Ni3TiSn2(PO4)6 (R3, #146) | r²SCAN+U | formation energy: -2.2 eV per atom
ThSnN (P4/nmm, #129) | r2SCAN | formation energy: -1.4 eV per atom
Li4Cr3Nb2V3O16 (Cm, #8) | r²SCAN+U | formation energy: -2.6 eV per atom
Mg2Ir5AlP2 (P4/mbm, #127) | r2SCAN | formation energy: -0.6 eV per atom
Co8RhSe8 (Fm-3m) | r2SCAN | formation energy: -0.2 eV per atom
fenaksite (KNaFeSi4O10) | r²SCAN+U | formation energy: -2.8 eV per atom
Fr2CeAgCl6 (Fm-3m, #225) | r²SCAN+U | formation energy: -2.1 eV per atom
IrBr3 (P-31m, #162) | r²SCAN+rVV10 | formation energy: -0.4 eV per atom [experimental value: IrBr3 (C2/m): formation enthalpy = -177.8 kJ/mol, or -0.4607 eV/atom (298.15 K)]
Ti4Nb3In (P4/mmm, #123) | r2SCAN | formation energy: -0.1 eV per atom
SrSnP (P4/nmm) | r²SCAN+rVV10 | formation energy: -0.9 eV per atom
Sc5Sb3 (Pnma, #62) | r2SCAN | formation energy: -1.0 eV per atom [experimental value: formation enthalpy = -763.2 kJ/mol (powder, 298 K, high-temperature direct synthesis calorimetry)]
Nb5Te (Cmmm, #65) | r2SCAN | formation energy: -0.1 eV per atom